Simulation summary

ScB3N4 (Amm2), Imm2 ordering by OFR2 => volume per atom 8.1 Å³ per atom
Pt4NiAl2Co3 (Amm2) by MACE-MPA-0 (machine-learned potential) => volume per atom 13.5 Å³ per atom
ordered Sn0.5Ge1.5C5 (R3m) by PET-MAD-S 1.6 (machine-learned potential) => volume per atom 9.7 Å³ per atom
Ir7Pt (Fmm2), +1.5% [001] uniaxial strain by PET-OMAD-S (machine-learned potential) => volume per atom 14.3 Å³ per atom
Ge2HgS2Te (P-3m1), pressure: 1.5 GPa by AM05 => volume per atom 21.4 Å³ per atom
MgAl2TiO6 (P-3m1) by SevenNet-0 (machine-learned potential) => volume per atom 11.5 Å³ per atom
BaAl2Fe2O7 (P63/m), pressure: 4.5 GPa by r²SCAN => volume per atom 12.2 Å³ per atom
SrLaZn2Si2 (P-3m1), +0.75% equibiaxial strain in (0001) by SevenNet-l3i5 (machine-learned potential) => volume per atom 23.6 Å³ per atom
andalusite (Al2SiO5), pressure: 8 GPa by r²SCAN => volume per atom 10.2 Å³ per atom [expt.: Al2SiO5 (Pnnm) at ambient pressure: volume 10.71 Å³/atom (295 K, diffraction)]
Ta3CoAu2Zn6 (Cmmm) by GGA-PBEsol (remark: not the ground state) => volume per atom 14.8 Å³ per atom
Fe3Ni7 (C2/m) by r²SCAN => volume per atom 10.9 Å³ per atom
C3H12GaN (R3m), at 8 GPa by r²SCAN+D4 => volume per atom 6.8 Å³ per atom [expt.: C3H12GaN (R3m) at ambient pressure: volume 9.78 Å³/atom (150 K, diffraction)]
ZnIn2GeO6 (R3) by MACE-MPA-0+D3(BJ) (machine-learned potential) => volume per atom 11.4 Å³ per atom
Fe2B (I4/mcm), -2.4% equibiaxial strain in (001) by GGA-PBEsol => volume per atom 8.4 Å³ per atom [expt.: unstrained Fe2B (I4/mcm): volume 9.24 Å³/atom (diffraction)]
Ca2Ta2O7 (Fd-3m), +1.6% [111] uniaxial strain by HSE => volume per atom 13.1 Å³ per atom [expt.: unstrained Ca2Ta2O7 (Fd-3m): volume 12.67 Å³/atom (diffraction)]
Sr2SnS3 (C2/c) by HSE => volume per atom 26.7 Å³ per atom
GdCuSTe (R-3m), -0.5% [0001] uniaxial strain by PET-OMat-S (machine-learned potential) => volume per atom 24.2 Å³ per atom
Ti2Ag3 (I4/mmm), at 15 GPa by r²SCAN => volume per atom 15.5 Å³ per atom
Au3Cu2 (P-3m1), +2.4% uniaxial strain along [11-20] by BEEF-vdW => volume per atom 17.6 Å³ per atom
Fe7Al (Fm-3m) by PET-OMat-S (machine-learned potential) => volume per atom 11.9 Å³ per atom
Ni3Sn4 (C2/m), -2.4% [100] uniaxial strain by r²SCAN => volume per atom 17.5 Å³ per atom [expt.: unstrained Ni3Sn4 (C2/m): volume 17.86 Å³/atom (diffraction)]
TiTaIrNi5 (Pmm2), -0.5% equibiaxial strain in (010) by HSE12 => volume per atom 12.1 Å³ per atom
Zn3CdHgSeTe4 (Pm), +3% [010] uniaxial strain by SevenNet-l3i5 (machine-learned potential) => volume per atom 31.4 Å³ per atom
NpSn3 (P4/mmm) by GGA-PBEsol => volume per atom 23.8 Å³ per atom [expt.: NpSn3 (Pm-3m): volume 24.77 Å³/atom (diffraction)]
hexagonal perovskite BaNiO3 by TPSS => volume per atom 13.3 Å³ per atom [expt.: volume 13.20 Å³/atom (diffraction)]
C8H28F6N2O4V2 (P-1), pressure: 2 GPa by optB88-vdW (remark: doubtful: it relaxed to a cell whose proportions differ from the given one's by over 8%) => volume per atom 7.7 Å³ per atom
TiCuB (P-3m1), +3% equibiaxial strain in (0001) by GGA-PBEsol => volume per atom 11.8 Å³ per atom
PdAu (R-3m) by GGA-PBEsol => volume per atom 15.9 Å³ per atom
ZrPt6Cu (P4/mmm), pressure: 8 GPa by r²SCAN => volume per atom 14.9 Å³ per atom
ZrPt2Se6 (C2/m) by rev-vdW-DF2 => volume per atom 22.5 Å³ per atom
HfNiGe2 (Pmn21), +1.5% equibiaxial strain in (100) by PET-OMAD-S (machine-learned potential) => volume per atom 15.9 Å³ per atom
TaNbSi3C5 (P3m1), -1% [1-100] uniaxial strain by BEEF-vdW => volume per atom 12.0 Å³ per atom